Simulation summary

formula; symmetry; case; theory; remark; result; experiment
cubic Cd₂MoO₆Si; Fm3̄m, cubic; -; GGA-PBEsol; -; "density 7.004 g/cm3; mean nearest-neighbor separation 1.973 Å; a 7.500 Å; mean Mo-site bond distance (CN = 6) 1.971 Å"; -
bcc molybdenum; -; -; GGA-PBE; -; "density 10.11 g/cm3; mean nearest-neighbor separation 2.736 Å; a 3.159 Å; mean Mo-site bond distance (CN = 8) 2.736 Å"; density = 10.22 g/cm³ (bcc, 293 K), a = 3.147 Å (body-centred cubic)
hexagonal ordered GaSe₀.₅S₀.₅; P6̄m2, hexagonal; -; PBE+D3(BJ); doubtful; "density 4.475 g/cm3; lattice constant c 15.73 Å"; -
cubic perovskite barium metatitanate; -; started as Pmmm; r²SCAN; -; "density 6.077 g/cm3; mean nearest-neighbor separation 2.163 Å; a 3.994 Å; shortest distance between titanium and a neighbouring atom 1.997 Å"; density = 6.02 g/cm³ (cubic), a = 4 Å (cubic perovskite, approximate)
tetragonal RbNaMg₂F₆ (rubidium sodium magnesium fluoride); P4/mmm, tetragonal; -; GGA-PBEsol; -; "density 3.577 g/cm3; mean nearest-neighbor separation 2.137 Å; a 3.978 Å; lattice constant c 7.951 Å; mean Na-site bond distance (CN = 12) 2.769 Å"; -
B2 CuSc; Pm3̄m, cubic; -; GGA-PBEsol; -; "density 5.435 g/cm3; mean nearest-neighbor separation 2.782 Å; a 3.212 Å; mean Sc-site bond distance (CN = 8) 2.782 Å"; a = 3.257 Å (experimental lattice constant quoted from earlier work)
rhombohedral HNaO₆Ta₂; R3, rhombohedral; -; GGA-PBE; -; "density 6.205 g/cm3; mean nearest-neighbor separation 1.846 Å; a 5.165 Å; lattice constant c 16.75 Å; mean Na-site bond distance (CN = 3) 2.395 Å"; -
Sr2TiSnO6; Fm-3m; -0.8% uniaxial strain along [110]; GGA-PBE; -; "density 5.607 g/cm3; mean nearest-neighbor separation 2.140 Å; smallest first-neighbour distance of oxygen 1.954 Å; largest O–ligand distance in the first coordination shell 2.065 Å; average strain perpendicular to the loading direction 0.209 %"; -
Ag2Se; Fm-3m; -; DFT-LDA; -; "density 8.148 g/cm3; mean nearest-neighbor separation 2.692 Å; a 6.216 Å; mean Ag-site bond distance (CN = 4) 2.692 Å"; Ag2Se (P212121): density = 8 g/cm³
trigonal NbS₂TaTe₂; P3m1, trigonal; -; r²SCAN+D3(BJ); -; "density 7.048 g/cm3; mean nearest-neighbor separation 2.578 Å; a 3.501 Å; lattice constant c 13.16 Å; mean Nb-site bond distance (CN = 6) 2.635 Å"; -
trigonal As₂O₆Pb; P3̄1m, trigonal; -; GGA-PBE; -; "density 6.309 g/cm3; mean nearest-neighbor separation 1.952 Å; a 4.976 Å; lattice constant c 5.561 Å; mean Pb-site bond distance (CN = 6) 2.577 Å"; density = 6.42 g/cm³ (288 K, specific gravity 15/15 C, crystalline salt), a = 4.87, c = 5.49 Å (PbSb2O6 type)
Sr2HfTiO6; Amm2; -; GGA-PBEsol; -; "density 6.384 g/cm3; mean nearest-neighbor separation 2.072 Å; a 7.920 Å; lattice constant b 5.696 Å; lattice constant c 5.739 Å; mean Sr-site bond distance (CN = 5) 2.724 Å"; -
trigonal CdFe₂O₆Si; P3̄m1, trigonal; -; GGA-PBEsol; -; "density 5.469 g/cm3; mean nearest-neighbor separation 1.873 Å; a 3.398 Å; lattice constant c 10.57 Å; mean Fe-site bond distance (CN = 5) 1.925 Å"; -
Co2RuSi; Fm-3m; -; DFT-LDA; -; "density 9.119 g/cm3; mean nearest-neighbor separation 2.445 Å; a 5.645 Å; mean Ru-site bond distance (CN = 8) 2.445 Å"; -
monoclinic RbFeTe₂ (rubidium iron telluride); C2/c, monoclinic; -; GGA-PBE; -; "density 4.538 g/cm3; mean nearest-neighbor separation 2.847 Å; a 8.046 Å; lattice constant b 13.01 Å; lattice constant c 5.982 Å; conventional unit cell angle β 112.0 degrees"; -
BaCaHf2O6; P4/mmm; -; DFT-LDA; -; "density 7.697 g/cm3; mean nearest-neighbor separation 2.196 Å; a 4.082 Å; lattice constant c 8.160 Å; mean Hf-site bond distance (CN = 6) 2.041 Å"; -
tetragonal ordered CdSe₀.₈Te₀.₂; I4̄m2, tetragonal; -; r²SCAN; -; "density 5.546 g/cm3; mean nearest-neighbor separation 2.681 Å; a 4.410 Å; lattice constant c 30.95 Å; mean Cd-site bond distance (CN = 4) 2.695 Å"; -
Cd5MgS3Se3; P3m1; -; GGA-PBEsol; -; "density 4.891 g/cm3; mean nearest-neighbor separation 2.543 Å; a 4.192 Å; lattice constant c 20.51 Å; mean Mg-site bond distance (CN = 4) 2.532 Å"; -
rhombohedral ordered GeS₁.₇₅Se₀.₂₅; R3m, rhombohedral; -; GGA-PBEsol; -; "density 4.215 g/cm3; mean nearest-neighbor separation 2.419 Å; a 6.949 Å; lattice constant c 16.79 Å; mean Ge-site bond distance (CN = 6) 2.430 Å"; -
orthorhombic AgNiO₄ (silver nickel oxide); Amm2, orthorhombic; -; GGA-PBEsol; -; "density 6.244 g/cm3; mean nearest-neighbor separation 1.944 Å; a 4.156 Å; lattice constant b 2.864 Å; lattice constant c 10.30 Å; mean Ni-site bond distance (CN = 4) 1.858 Å"; -
GaB5N5P; Amm2; -; PBE+D3(BJ); -; "density 2.935 g/cm3; mean nearest-neighbor separation 1.504 Å; a 6.525 Å; lattice constant b 2.689 Å; lattice constant c 14.49 Å; mean Ga-site bond distance (CN = 3) 1.800 Å"; -
rock-salt ScN; Fm-3m; -1.6% uniaxial strain along [110]; GGA-PBEsol; -; "density 4.446 g/cm3; mean nearest-neighbor separation 2.218 Å; smallest first-neighbour distance of nitrogen 2.218 Å; largest N–ligand distance in the first coordination shell 2.239 Å; average strain perpendicular to the loading direction 0.306 %"; unstrained ScN (cubic, Fm-3m): density = 4.21 g/cm³ (theoretical density)
LiNiGa2; Fm-3m; -; GGA-PBEsol; -; "density 6.883 g/cm3; mean nearest-neighbor separation 2.523 Å; a 5.828 Å; mean Ni-site bond distance (CN = 8) 2.523 Å"; -
TiTa2C3; P-3m1; -; r²SCAN; -; "density 11.37 g/cm3; mean nearest-neighbor separation 2.209 Å; a 3.135 Å; lattice constant c 7.649 Å; mean Ti-site bond distance (CN = 6) 2.201 Å"; -
HfZr2SiO8; Pm; -; r²SCAN; -; "density 6.231 g/cm3; mean nearest-neighbor separation 1.953 Å; a 4.662 Å; lattice constant b 3.140 Å; lattice constant c 9.417 Å; conventional unit cell angle β 91.52 degrees"; -
La2FeBiO6; R-3; -; GGA-PBE; not the ground state; "density 7.101 g/cm3; mean nearest-neighbor separation 2.156 Å; a 6.053 Å; lattice constant c 14.12 Å; mean Bi-site bond distance (CN = 6) 2.375 Å"; -
hexagonal-diamond germanium; P6₃/mmc, hexagonal; -; GGA-PBE; -; "density 5.036 g/cm3; mean nearest-neighbor separation 2.492 Å; a 4.063 Å; lattice constant c 6.701 Å; shortest distance between germanium and a neighbouring atom 2.492 Å"; "Ge (P63/mmc): a = 3.986, c = 6.577 Å (nanostructure, synchrotron X-ray diffraction); Ge (cubic, Fd-3m): density = 5.323 g/cm³ (298 K)"
tetragonal MgGaAlSe₄ (magnesium gallium aluminum selenide); I4̄, tetragonal; -; r²SCAN; -; "density 4.045 g/cm3; mean nearest-neighbor separation 2.429 Å; a 5.770 Å; lattice constant c 10.78 Å; mean Mg-site bond distance (CN = 4) 2.583 Å"; -
γ-molybdenum monocarbide; P6̄m2, hexagonal; -; GGA-PBE; -; "density 8.638 g/cm3; mean nearest-neighbor separation 2.196 Å; a 2.913 Å; lattice constant c 2.824 Å; mean C-site bond distance (CN = 6) 2.196 Å"; density = 8.774 g/cm³ (WC type, 298 K, theoretical, from lattice constants), a = 2.901 Å (γ, hexagonal)
rhombohedral ordered Sn₀.₃₇₅Si₀.₆₂₅; R3m, rhombohedral; -; GGA-PBEsol; -; "density 4.107 g/cm3; mean nearest-neighbor separation 2.441 Å; a 4.140 Å; lattice constant c 40.58 Å; mean Sn-site bond distance (CN = 4) 2.606 Å"; -
cubic intermetallic LiRhAl₂; Fm3̄m, cubic; -; r²SCAN; -; "density 5.055 g/cm3; mean nearest-neighbor separation 2.595 Å; a 5.993 Å; mean Al-site bond distance (CN = 8) 2.595 Å"; a = 5.977 Å (diffraction)
SrPbZrTiO6; F-43m; +1.2% biaxial strain in the (001) plane; GGA-PBE; -; "density 6.453 g/cm3; mean nearest-neighbor separation 2.170 Å; smallest first-neighbour distance of zirconium 2.080 Å; largest Zr–ligand distance in the first coordination shell 2.112 Å; (001) out-of-plane strain -0.746 %"; -